Simulation summary

| Crystal | Symmetry | System | Method | Volume [Å3/atom] | measured |
|---|---|---|---|---|---|
| ordered In0.75Al0.25Sb0.5As0.5 | C2, #5 | at 2 GPa | r²SCAN | 29.1 | - |
| D022 MoNi3 | I4/mmm | - | GGA-PBEsol | 11.4 | MoNi3 (Pmmn): volume 11.90 Å³/atom (diffraction) |
| ZnCu2GeSeSTe2 | Cm, #8 | - | HSE06 | 23.8 | - |
| AuIn3As2Te2 | P-4m2 | at 8 GPa | HISS | 27.2 | - |
| RbTaSCl4 | C2 | - | r²SCAN | 29.1 | - |
| ordered Hg0.25Zn0.75Se0.25Te0.75 | Pmm2, #25 | - | PET-OMat-S (machine-learned potential) | 29.6 | - |
| V6InSb | Pm-3 | - | HSE06 | 14.7 | - |
| Ru | Cmcm | - | r²SCAN | 13.5 | Ru (P63/mmc): volume 13.57 Å³/atom (diffraction) |
| reidite (ZrSiO4) | I41/a | +0.8% biaxial strain in the (001) plane | rigid-ion Morse (force field) | 10.0 | unstrained ZrSiO4 (I41/a): volume 10.09 Å³/atom (diffraction) |
| AuIrTi4 | P4/mmm, #123 | - | GGA-PBEsol | 15.8 | - |
| Zn2SnCdTe4 | C2/m, #12 | +2% biaxial strain in the (010) plane | GGA-PBEsol | 26.1 | - |
| Ir4NiAu | P4/mmm | - | LDA | 13.8 | - |